According to DFT-HSE06, V5Cr [Cmmm] (remark: doubtful: it relaxed to a cell whose proportions differ from the given one's by over 8%) has a formation enthalpy of 0.11 eV/atom.
According to r2SCAN+D3(BJ), wurtzite ZnO [P63mc] (+1% uniaxial strain along [1-100]) has a computed band gap E_g of 1.24 eV. As measured, unstrained ZnO (P63mc) has a band gap of 3.2 eV (bulk).
According to DFT (LDA), ullmannite-type IrSbS has a volume of 17.8 Å³/atom. Measurements on IrSbS (Pca21) find a volume of 18.23 Å³/atom (diffraction).
According to MS-PBEl, cobalt aluminum silicide (Co₂AlSi₂) [P3̄m1, no. 164] (+3% biaxial strain in the (0001) plane) has a volume of 12.7 Å³/atom.
According to PET-MAD-S 1.6 (machine-learned potential), WRh₂Al₃ intermetallic [P4/mmm, no. 123] has a Hill shear modulus of 98.62 GPa, a Young's modulus (Voigt–Reuss–Hill average) of 252.3 GPa, an elastic stiffness coefficient c11 of 319.1 GPa, an elastic stiffness coefficient c12 of 127.2 GPa, an elastic stiffness coefficient c13 of 138.9 GPa and an elastic stiffness coefficient c33 of 269.9 GPa.
According to MS1, TiO2 [Pmmn] has a volume of 11.9 Å³/atom. In experiments on TiO2 (P42/mnm), the volume is 10.41 Å³/atom (diffraction).
At the PET-OMat-S (machine-learned potential) level, D023 Pd₃In (-1% uniaxial strain along [001]) shows a volume of 16.4 Å³/atom.
At the r2SCAN+rVV10 level, Sn₂TiS₃Se₃ [R3, no. 146] shows a volume of 23.9 Å³/atom.